DFT results

DFT-PBEsol run on Ge7Sn (Cm) finished: computed band gap = 0.00 eV [experimental value: Ge7Sn (alloy, Fd-3m): band gap = 0.46 eV (film, 295 K, photoluminescence peak)]
GW (G₀W₀@PBE) run on 2H-WTe2 (P63/mmc) finished: computed band gap = 1.16 eV [experimental value: WTe2 (1T', 6-layer polytype): band gap = 0.06 eV (quantum spin Hall monolayer on bilayer graphene/6H-SiC, scanning tunneling spectroscopy)]
RPBE run on Pb3HgVP4 (P-43m) finished: computed band gap = 0.00 eV
rev-vdW-DF2 run on MnI2 (C2/m), -1.6% uniaxial strain along [010] finished: computed band gap = 0.99 eV [experimental value: MnI2 (P-3m1): band gap = 4.4 eV (film, 1 layer, scanning tunnelling microscopy and spectroscopy)]
DFT-HSE06 run on TiMo3S6Se2, two-dimensional structure, under an in-plane biaxial strain of +2% (remark: doubtful: the step to a band edge, which was taken from another method's bands, may not hold here) finished: computed band gap = 0.45 eV
HSE06@PBE run on ZnSnH6 (Imma, no. 74) finished: computed band gap = 0.86 eV
DFT-PBEsol run on CdS (P63/mmc, no. 194) finished: computed band gap = 0.62 eV [experimental value: CdS (phase not stated): band gap = 2.42 eV (direct, bulk)]
AM05 run on Ti2Nb3N5 (R-3m, no. 166) finished: computed band gap = 0.00 eV
revPBE run on HfTa2C3 (P-3m1) finished: computed band gap = 0.00 eV
HSE06@PBE run on Ca3PbF8 (Cmmm, no. 65), (001)-plane biaxial strain: -3% finished: computed band gap = 6.52 eV
optB88-vdW run on Sc2AlGaO6 (Cm, no. 8), (010)-plane biaxial strain: +1.2% finished: computed band gap = 2.65 eV
DFT-PBE run on PbO, two-dimensional structure, uniaxial Δa/a_0 = +0.5%, with a the shortest lattice vector finished: computed band gap = 2.51 eV
DFT-PBE run on PbGe4S5 (I4/mmm, no. 139), constrained to the PbSn4S5 lattice finished: computed band gap = 0.48 eV
PBE0 run on MoSTe (R3m, no. 160), +3% (0001) biaxial strain, out-of-plane dimension fixed finished: computed band gap = 1.34 eV
LAK run on Ti2CO (R-3m), -2% biaxial strain in the (11-20) plane finished: computed band gap = 0.00 eV
HSE03 run on HfTiNi2Sn2 (Pmn21) finished: computed band gap = 0.41 eV
revTPSS run on Na5CoSO2 (P4/mmm, no. 123), -1.5% (001) biaxial strain, out-of-plane dimension fixed finished: computed band gap = 0.93 eV
HSEsol run on ZrCrN2 (P-3m1, no. 164) (remark: not the ground state) finished: computed band gap = 0.00 eV
RPBE run on Mg3GaN (Pm-3m, no. 221) finished: computed band gap = 0.00 eV
DFT-PBE run on Sc5Al2N7 (C2/m, no. 12) finished: computed band gap = 0.37 eV
r2SCANh run on TiSi3O8 (Cmmm, no. 65), (100)-plane biaxial strain: -1.6% finished: computed band gap = 3.37 eV
HSEsol run on TiWO5 (Pmn21, no. 31), (001)-plane biaxial strain: -1% finished: computed band gap = 2.21 eV
DFT-PBEsol run on Mo2Ni3Ag3 (Pm, no. 6), under +4.5% shear between [010] and [100] finished: computed band gap = 0.00 eV
HSE06@PBE run on MgNb2O6 (Pbcn) finished: computed band gap = 5.64 eV [experimental value: optical gap = 4.2 eV (single crystal, 15 K, optical absorption edge)]
HSE06@PBE run on SnGe3S2Se2 (Pm, no. 6), (001)-plane biaxial strain: +1.6% finished: computed band gap = 1.39 eV
DFT-HSE06 run on CrVO4 (Cmmm, no. 65), initial space group P2/m finished: computed band gap = 0.00 eV [experimental value: CrVO4 (phase II): band gap = 2.6 eV]
GW (G₀W₀@PBE) run on HfSnS2Se2 (C2) finished: computed band gap = 2.09 eV
HSE06@PBE run on MgAg2SiSe4 (I-4), on the lattice of MgAg2SiS4 finished: computed band gap = 2.67 eV
rev-vdW-DF2 run on PtSiCSn (R3m) finished: computed band gap = 0.00 eV
HSE06@PBE run on SnWO5 (I4mm, no. 107), under 10 GPa finished: computed band gap = 3.89 eV
SCAN run on Zr2HfCN2 (I4/mmm, no. 139), constrained to the Ti2HfCN2 lattice finished: computed band gap = 0.00 eV
HSE06@PBE run on Sn2GeSeTe2 (P3m1, no. 156) (remark: doubtful: the gap is so narrow that the bands may be crossed or inverted) finished: computed band gap = 0.12 eV